crystal, symmetry, theory, remark, result, measured
lanthanum tungsten oxide (La3WO7), No. 11, DFT-HSE06, -, high-frequency dielectric constant 4.63; index of refraction 2.15; optical anisotropy Δn 0.156; normal-incidence reflectivity from ε∞ 0.134; high-frequency polarizability α∞ 21.4 Å³ per formula unit, -
GeNb2O6, Cc, DFT-r2SCAN, -, high-frequency dielectric constant 5.85; ionic permittivity 30.9; index of refraction 2.42; optical anisotropy Δn 0.195; normal-incidence reflectivity from ε∞ 0.172; high-frequency polarizability α∞ 16.9 Å³ per formula unit, -
LuAlO3 (LuAP), No. 140, DFT-r2SCAN, has imaginary modes, high-frequency dielectric constant 4.02; index of refraction 2.00; optical anisotropy Δn 0.098; normal-incidence reflectivity from ε∞ 0.112; high-frequency polarizability α∞ 5.87 Å³ per formula unit; highest polar longitudinal optical phonon frequency 871 cm-1, "LuAlO3 (Pnma): refractive index = 1.94 (298 K, Ce-activated)"
Pb5(PO4)3I, P63/m, DFT-r2SCAN, has imaginary modes, high-frequency dielectric constant 4.40; index of refraction 2.10; optical anisotropy Δn 0.031; normal-incidence reflectivity from ε∞ 0.126; high-frequency polarizability α∞ 42.9 Å³ per formula unit; highest polar longitudinal optical phonon frequency 1087 cm-1, -
strontium indium titanium sulfide (Sr2InTiS5), No. 36, r2SCAN and HSE06, -, high-frequency dielectric constant 5.58; ionic permittivity 9.37; index of refraction 2.36; optical anisotropy Δn 0.088; normal-incidence reflectivity from ε∞ 0.164; high-frequency polarizability α∞ 30.2 Å³ per formula unit, -
nickel cobalt fluoride (NiCoF4), No. 65, DFT-HSE06, -, high-frequency dielectric constant 2.43; index of refraction 1.56; optical anisotropy Δn 0.031; normal-incidence reflectivity from ε∞ 0.048; high-frequency polarizability α∞ 5.29 Å³ per formula unit, -
Pb3GeO5, No. 4, DFT-r2SCAN, -, high-frequency dielectric constant 5.01; ionic permittivity 14.1; index of refraction 2.24; optical anisotropy Δn 0.102; normal-incidence reflectivity from ε∞ 0.146; high-frequency polarizability α∞ 21.2 Å³ per formula unit, -
chalcopyrite InGaP2, I-42d, DFT-HSE06, -, high-frequency dielectric constant 9.10; index of refraction 3.02; optical anisotropy Δn 0.022; normal-incidence reflectivity from ε∞ 0.252; high-frequency polarizability α∞ 15.9 Å³ per formula unit, -
Cu2WS4, P-42m, DFT-HSE06, -, high-frequency dielectric constant 5.27; index of refraction 2.30; optical anisotropy Δn 0.394; normal-incidence reflectivity from ε∞ 0.154; high-frequency polarizability α∞ 21.1 Å³ per formula unit, -
Zn2MoO4(TeO3), No. 4, DFT-HSE06, -, high-frequency dielectric constant 3.60; index of refraction 1.90; optical anisotropy Δn 0.063; normal-incidence reflectivity from ε∞ 0.096; high-frequency polarizability α∞ 17.3 Å³ per formula unit, -
strontium lanthanum tantalum nitride (Sr2LaTaN4), No. 31, DFT-HSE06, -, high-frequency dielectric constant 4.97; index of refraction 2.23; optical anisotropy Δn 0.114; normal-incidence reflectivity from ε∞ 0.145; high-frequency polarizability α∞ 21.2 Å³ per formula unit, -
Na2CrO4, Cmcm, DFT-r2SCAN, -, high-frequency dielectric constant 2.76; index of refraction 1.66; optical anisotropy Δn 0.012; normal-incidence reflectivity from ε∞ 0.062; high-frequency polarizability α∞ 8.37 Å³ per formula unit; highest polar longitudinal optical phonon frequency 1012 cm-1, "refractive index = 1.788 (powder, at 589 nm, greatest principal value, grain immersion in white light)"
LiHSO4 (lithium hydrogen sulfate), No. 14, r2SCAN and r2SCAN+rVV10, -, high-frequency dielectric constant 2.25; ionic permittivity 2.48; index of refraction 1.50; optical anisotropy Δn 0.050; normal-incidence reflectivity from ε∞ 0.040; high-frequency polarizability α∞ 5.33 Å³ per formula unit, -
In7GeIrO8, No. 216, DFT-r2SCAN, -, high-frequency dielectric constant 6.87; ionic permittivity 9.63; index of refraction 2.62; optical anisotropy Δn 0.000; normal-incidence reflectivity from ε∞ 0.200; high-frequency polarizability α∞ 41.5 Å³ per formula unit, -
La2AgGaS5, Cmc21, DFT-r2SCAN, -, high-frequency dielectric constant 7.34; ionic permittivity 11.5; index of refraction 2.71; optical anisotropy Δn 0.070; normal-incidence reflectivity from ε∞ 0.212; high-frequency polarizability α∞ 32.4 Å³ per formula unit, -
strontium bismuth sulfide (Sr4Bi2S), No. 64, DFT-HSE06, -, high-frequency dielectric constant 8.24; index of refraction 2.87; optical anisotropy Δn 0.084; normal-incidence reflectivity from ε∞ 0.234; high-frequency polarizability α∞ 44.3 Å³ per formula unit, -
barium lanthanum titanium oxide (BaLa2Ti3O10), No. 63, DFT-r2SCAN, -, high-frequency dielectric constant 4.98; ionic permittivity 71.5; index of refraction 2.23; optical anisotropy Δn 0.108; normal-incidence reflectivity from ε∞ 0.145; high-frequency polarizability α∞ 29.0 Å³ per formula unit, -
magnesium zinc oxide (Mg5ZnO6), No. 12, DFT-HSE06, -, high-frequency dielectric constant 3.18; index of refraction 1.78; optical anisotropy Δn 0.001; normal-incidence reflectivity from ε∞ 0.079; high-frequency polarizability α∞ 11.3 Å³ per formula unit, -
BaCuO2 (barium cuprate), No. 166, DFT-HSE06, -, high-frequency dielectric constant 3.88; index of refraction 1.97; optical anisotropy Δn 0.709; normal-incidence reflectivity from ε∞ 0.107; high-frequency polarizability α∞ 10.3 Å³ per formula unit, -
bismuth indium telluride (BiInTe3), No. 11, r2SCAN and r2SCAN+rVV10, -, high-frequency dielectric constant 11.4; ionic permittivity 16.3; index of refraction 3.38; optical anisotropy Δn 0.817; normal-incidence reflectivity from ε∞ 0.295; high-frequency polarizability α∞ 36.2 Å³ per formula unit, -
La4N2Te2Se, C2/m, r2SCAN and r2SCAN+rVV10, -, high-frequency dielectric constant 7.67; ionic permittivity 12.6; index of refraction 2.77; optical anisotropy Δn 0.108; normal-incidence reflectivity from ε∞ 0.220; high-frequency polarizability α∞ 40.4 Å³ per formula unit, -
calcite-type ferric borate, -, r2SCAN+U and HSE06, -, high-frequency dielectric constant 4.42; ionic permittivity 9.44; index of refraction 2.10; optical anisotropy Δn 0.069; normal-incidence reflectivity from ε∞ 0.126; high-frequency polarizability α∞ 5.73 Å³ per formula unit, "refractive index = 2.1 (calcite type, single crystal, at 525 nm)"
barium zirconium sulfide (Ba6ZrS8), No. 225, r2SCAN and r2SCAN+rVV10, -, high-frequency dielectric constant 4.45; ionic permittivity 8.12; index of refraction 2.11; optical anisotropy Δn 0.000; normal-incidence reflectivity from ε∞ 0.127; high-frequency polarizability α∞ 62.6 Å³ per formula unit, -
barium calcium telluride (BaCaTe2), No. 166, r2SCAN and r2SCAN+rVV10, -, high-frequency dielectric constant 5.74; ionic permittivity 5.60; index of refraction 2.40; optical anisotropy Δn 0.021; normal-incidence reflectivity from ε∞ 0.169; high-frequency polarizability α∞ 21.8 Å³ per formula unit, -
MgSn(AsO4)2, No. 12, DFT-r2SCAN, -, high-frequency dielectric constant 3.24; ionic permittivity 5.29; index of refraction 1.80; optical anisotropy Δn 0.054; normal-incidence reflectivity from ε∞ 0.082; high-frequency polarizability α∞ 15.0 Å³ per formula unit, -
C18H32MnN2O8P2, P-1, r2SCAN+rVV10 and HSE06, -, high-frequency dielectric constant 2.59; ionic permittivity 1.13; index of refraction 1.61; optical anisotropy Δn 0.189; normal-incidence reflectivity from ε∞ 0.054; high-frequency polarizability α∞ 46.1 Å³ per formula unit, -
BiSe2 (bismuth diselenide), No. 12, r2SCAN and r2SCAN+rVV10, -, high-frequency dielectric constant 12.1; ionic permittivity 29.5; index of refraction 3.48; optical anisotropy Δn 0.694; normal-incidence reflectivity from ε∞ 0.306; high-frequency polarizability α∞ 16.6 Å³ per formula unit, -
silver niobium sulfide (Ag3NbS4), No. 215, DFT-HSE06, -, high-frequency dielectric constant 4.51; index of refraction 2.12; optical anisotropy Δn 0.000; normal-incidence reflectivity from ε∞ 0.129; high-frequency polarizability α∞ 27.6 Å³ per formula unit, -
Rb3ZnBr5, Pnma, DFT-HSE06, -, high-frequency dielectric constant 2.77; index of refraction 1.67; optical anisotropy Δn 0.011; normal-incidence reflectivity from ε∞ 0.062; high-frequency polarizability α∞ 27.3 Å³ per formula unit, Rb3ZnBr5 (phase not stated): refractive index = 1.656 (at 589 nm)
yttrium bismuth manganese oxide (YBi2MnO6), No. 1, r2SCAN+U and HSE06, -, high-frequency dielectric constant 5.04; ionic permittivity 24.6; index of refraction 2.24; optical anisotropy Δn 0.209; normal-incidence reflectivity from ε∞ 0.147; high-frequency polarizability α∞ 19.9 Å³ per formula unit, -
zirconium titanium platinum antimonide (ZrTi2Pt4Sb4), No. 121, DFT-HSE06, -, high-frequency dielectric constant 16.1; index of refraction 4.01; optical anisotropy Δn 0.093; normal-incidence reflectivity from ε∞ 0.361; high-frequency polarizability α∞ 48.2 Å³ per formula unit, -
CaCuO2, P4/mmm, PBEsol+U, -, high-frequency dielectric constant 8.63; ionic permittivity 9.44; index of refraction 2.94; optical anisotropy Δn 1.253; normal-incidence reflectivity from ε∞ 0.242; high-frequency polarizability α∞ 7.94 Å³ per formula unit, -